Computed values

1. cubic GaN: BLYP calculated smallest direct gap 1.387 eV; vs lab value: band gap = 3.28 eV
2. CdI2-type HfSe2: GW (G0W0@PBEsol) calculated smallest direct gap 2.014 eV; vs lab value: smallest direct gap = 2.02 eV (1T, reflectivity)